Computed values

According to r²SCAN+rVV10, a neutral B vacancy (site 2 of 2) in CaCr2B6 (Immm) (27-atom cell) has a density of states within about 0.4 eV of the Fermi level of 0.349 states/eV per atom, a spin polarisation near the Fermi level of 9.44 %, a net spin moment of the cell of 4.808 μB and a largest spin moment on one atom of 1.951 μB.
At the HSE06 hybrid DFT level, neutral antisite Ni on the Si sublattice (NiSi) in trigonal B1 Ni6 Si2 (#157) (supercell size: 27 atoms) shows a density of states within about 0.4 eV of the Fermi level of 0.392 states/eV per atom.
According to OFR2, orthorhombic Si8 Ta2 Ti1 Zr1 (#38) has a density of states within about 0.4 eV of the Fermi level of 0.412 states/eV per atom.
At the GGA-PBEsol level, a neutral missing La atom (VLa) in hexagonal Ir3 La1 Pt2 (#191) (supercell size: 36 atoms) shows a density of states within about 0.4 eV of the Fermi level of 0.923 states/eV per atom.
At the DFT-LDA level, a neutral missing Co atom (VCo) (6-fold site) in tetragonal Co5 Ni1 S8 (#119) (supercell size: 28 atoms) shows a density of states within about 0.4 eV of the Fermi level of 0.625 states/eV per atom.
At the r2SCAN meta-GGA level, orthorhombic Pt1 Si1 Ta1 (#62) shows a density of states within about 0.4 eV of the Fermi level of 0.484 states/eV per atom.
At the HSE06 hybrid DFT level, neutral antisite Y on the In sublattice (YIn) in trigonal Ag1 Au1 In3 Pd1 Y3 (#143) (supercell size: 27 atoms) shows a density of states within about 0.4 eV of the Fermi level of 0.400 states/eV per atom.
At the GGA-PBEsol level, a Ni dopant on a Fe site (NiFe) in tetragonal Al8 Fe4 Sc1 (#139) (1 in every 8 substituted) shows a density of states within about 0.4 eV of the Fermi level of 0.562 states/eV per atom, a spin polarisation near the Fermi level of -20.59 %, a net spin moment of the cell of 8.154 μB and a largest spin moment on one atom of 1.516 μB.
At the r2SCAN meta-GGA level, hexagonal O1 Pb3 Zr5 (#193) shows a density of states within about 0.4 eV of the Fermi level of 0.520 states/eV per atom.
At the GGA-PBEsol level, a Br dopant on a B site (BrB) in hexagonal B1 Pt2 (#194) (1 in every 8 substituted) shows a density of states within about 0.4 eV of the Fermi level of 0.452 states/eV per atom.
According to OFR2, cubic Al1 Cu1 Rh1 Ti1 (#216) has a density of states within about 0.4 eV of the Fermi level of 0.676 states/eV per atom.
At the v2-sregTM level, orthorhombic Pd6 Pt2 Rh1 (#71) shows a density of states within about 0.4 eV of the Fermi level of 1.703 states/eV per atom.
At the HSE06 hybrid DFT level, cubic P3 Rh1 (#204) shows a density of states within about 0.4 eV of the Fermi level of 0.096 states/eV per atom.
According to r2SCAN meta-GGA, a neutral missing Bi atom (VBi) (site 2 of 2) in tetragonal Bi5 Pt1 Sr8 (#82) (supercell size: 28 atoms) has a density of states within about 0.4 eV of the Fermi level of 0.169 states/eV per atom.
At the r2SCAN meta-GGA level, a Ti dopant on a Hf site (TiHf) (site 3 of 3) in triclinic Hf5 N2 (#2) (1 in every 20 substituted) shows a density of states within about 0.4 eV of the Fermi level of 0.524 states/eV per atom.
At the GGA-PBEsol level, a Ga dopant on an As site (GaAs) in cubic As1 Ni2 (#225) (Ga doping level: 12.5%) shows a density of states within about 0.4 eV of the Fermi level of 0.771 states/eV per atom.
At the HSE06 hybrid DFT level, a neutral missing Mg atom (VMg) in trigonal Al2 Ba1 Mg1 Zn2 (#164) (supercell size: 24 atoms) shows a density of states within about 0.4 eV of the Fermi level of 0.389 states/eV per atom.
According to r2SCAN meta-GGA, a neutral V vacancy (site 1 of 2) in V3Sn (P4/mmm) (32-atom cell) has a density of states within about 0.4 eV of the Fermi level of 0.902 states/eV per atom.
According to optB88-vdW, C substituting for N (site 3 of 4) in Zr3Ti5N8 (R-3m) (12.5% C) has a density of states within about 0.4 eV of the Fermi level of 0.381 states/eV per atom.
According to r2SCAN meta-GGA, a Sn dopant on a Sb site (SnSb) in trigonal Pd2 Sb1 Te3 (#147) (1 in every 6 substituted) has a density of states within about 0.4 eV of the Fermi level of 0.445 states/eV per atom.
At the r2SCAN meta-GGA level, a Re dopant on a Cu site (ReCu) in L12-ordered Au3Cu (1 in every 8 substituted) shows a density of states within about 0.4 eV of the Fermi level of 0.434 states/eV per atom.
According to GGA-PBEsol, hexagonal Lu1 Mn6 Sn6 (#191) has a density of states within about 0.4 eV of the Fermi level of 0.583 states/eV per atom, a spin polarisation near the Fermi level of -9.30 % and a largest spin moment on one atom of 2.257 μB. Experimentally, Lu1 Mn6 Sn6 (P6/mmm) has an ordered moment of 2.15 μB (for Mn, roughly, at 2 K, by neutron diffraction).
According to r2SCAN meta-GGA, a Gd dopant on a Nb site (GdNb) in cubic BaNbO3 (1 in every 7 substituted) has a density of states within about 0.4 eV of the Fermi level of 0.225 states/eV per atom, a spin polarisation near the Fermi level of -0.09 %, a net spin moment of the cell of 6.96 μB and a largest spin moment on one atom of 6.884 μB.
At the r2SCAN meta-GGA level, a Ge dopant on an In site (GeIn) (next to 2 Ir) in orthorhombic Ba1 In4 Ir1 (#51) (1 in every 16 substituted) shows a density of states within about 0.4 eV of the Fermi level of 0.288 states/eV per atom.
At the GGA-PBEsol level, a neutral S vacancy (3-fold site) in Mn4GeS8 (R-3m) (26-atom cell) shows a density of states within about 0.4 eV of the Fermi level of 0.530 states/eV per atom, a spin polarisation near the Fermi level of -39.98 %, a net spin moment of the cell of 17.62 μB and a largest spin moment on one atom of 3.174 μB.
At the r2SCAN meta-GGA level, a N dopant on an O site (NO) in rhombohedral Li8 Nb1 O6 (#148) (N doping level: 8.33%) shows a density of states within about 0.4 eV of the Fermi level of 0.277 states/eV per atom.
According to vdW-DF3-opt2, monoclinic Al1 C3 Mg2 Nb6 (#8) has a density of states within about 0.4 eV of the Fermi level of 0.474 states/eV per atom.
At the r2SCAN meta-GGA level, a neutral O interstitial in CaV4O8 (P1) (26-atom cell) shows a density of states within about 0.4 eV of the Fermi level of 0.270 states/eV per atom, a spin polarisation near the Fermi level of 97.84 %, a net spin moment of the cell of 10 μB and a largest spin moment on one atom of 1.318 μB.
According to HSE06 hybrid DFT, a P dopant on a Ge site (PGe) (site 4 of 5) in monoclinic ordered Ge2.5Si1.5C3 (#8) (1 in every 15 substituted) has a density of states within about 0.4 eV of the Fermi level of 0.122 states/eV per atom.
At the rev-vdW-DF2 level, Au substituting for In in Bi2Te3-type In2Te3 (R-3m) (7.14% Au) shows a density of states within about 0.4 eV of the Fermi level of 0.410 states/eV per atom.
At the HSEsol level, neutral antisite W on the Ge sublattice (WGe) in monoclinic Ge2 Mo1 Si6 W3 (#12) (supercell size: 36 atoms) shows a density of states within about 0.4 eV of the Fermi level of 0.199 states/eV per atom.
At the r²SCAN+SOC level, monoclinic Hf1 Si4 Ti1 W2 (#6) shows a density of states within about 0.4 eV of the Fermi level of 0.392 states/eV per atom.